DFT results

According to DFT (r2SCAN), Al1 Gd2 Mg3 in R-3m has a V/N of 24.6 Å³/atom.
At the DD-RSH-CAM with spin-orbit coupling level, Br6 Lu1 Na1 Rb2 in I4/m shows a calculated E_g^dir − E_g (DD-RSH-CAM) of 0.00 eV.
According to DFT (r2SCAN), Bi1 Lu1 O4 in P-1 has a formation enthalpy of -2.18 eV per atom.
According to r2SCAN0, F6 Mg2 Rb1 Tl1 in Fm-3m has a calculated lowest direct bandgap of 7.63 eV, a density ρ of 5.66 g/cm3 and an energy above the convex hull of competing phases of 3 meV per atom.
At the r2SCAN+D4 level, As1 Cl1 F8 S1 in P2_1 shows a formation enthalpy of -1.91 eV per atom.
At the r2SCAN+U+rVV10 level, Cl9 Cs3 Hg1 Mn2 in R-3m shows a V/N of 28.1 Å³/atom.
According to DFT (r2SCAN), sodium barium orthovanadate in P3m1 has a density ρ of 4.26 g/cm3, an energy above the convex hull of competing phases of 20 meV per atom and an atomization energy per atom of 5.55 eV per atom.
According to DFT (r2SCAN), Au3 Rb1 Sn2 in P-1 has a V/N of 28.9 Å³/atom.
At the DFT (r2SCAN) level, In2 Ir1 Rh1 in Fm-3m shows a density ρ of 13.11 g/cm3, an energy above the convex hull of competing phases of 21 meV per atom, an atomization energy per atom of 4.67 eV per atom and a DOS at E_F of 0.57 per eV per atom.
At the DFT (r2SCAN) level, B2 Mg1 O5 Pb1 in P-1 shows a magnetization M of 0.00 Bohr magnetons per atom.
At the r2SCAN+rVV10 level, Be3(AsO4)2·2H2O in C2/c shows a formation enthalpy of -1.81 eV per atom.
Experiment gives B2 Co3 Sc1 (P6/mmm) a volume of 10.23 Å³/atom (diffraction). According to DFT (r2SCAN), B2 Co3 Sc1 in P6/mmm has a V/N of 10.1 Å³/atom.
According to r2SCAN+rVV10, K1 Se2 Y1 in R-3m has an energy required to release solid Se of 4.12 eV per atom and a first-stage gravimetric selenium release capacity of 55.2 %.
According to DFT (r2SCAN), Eu1 Ni2 P2 in I4/mmm has a shear elastic modulus of 78 GPa and an elastic modulus (E) of 192 GPa.
At the r2SCAN+U level, K2 Mn1 O7 P2 in P1 shows a magnetization M of 0.00 Bohr magnetons per atom.
According to r2SCAN+U, SrPrCrO4 in I4mm (remark: 4f moments left out) has a magnetization M of 0.00 Bohr magnetons per atom.
According to DFT (PBEsol), Co1 N3 Sr3 in P6_3/m has a calculated band gap of 0.00 eV.
According to DFT (PBE), B6 Na1 Ni12 in R-3m has a calculated band gap of 0.00 eV.
Experimentally, YbFeO3 (Pnma) has a volume of 11.01 Å³/atom (diffraction). According to r2SCAN+U, orthorhombic ytterbium ferrite has a V/N of 11.0 Å³/atom.
At the DFT (PBE) level, SrCaCu2O4 in I-42m shows a magnetization M of 0.00 Bohr magnetons per atom.
At the DFT (r2SCAN) level, sodium silicide in C2/c shows a formation enthalpy of -0.07 eV per atom.
According to DFT (r2SCAN), B2 Gd1 Ir1 in Pnma has a calculated band gap of 0.00 eV.
At the hybrid DFT (HSE06) level, Br3 Cl3 Pr2 in P-6 (remark: 4f levels left out) shows a calculated lowest direct bandgap of 4.87 eV.
At the DFT (r2SCAN) level, Li2Mg3CuAs3 in P3m1 shows a formation enthalpy of -0.71 eV per atom.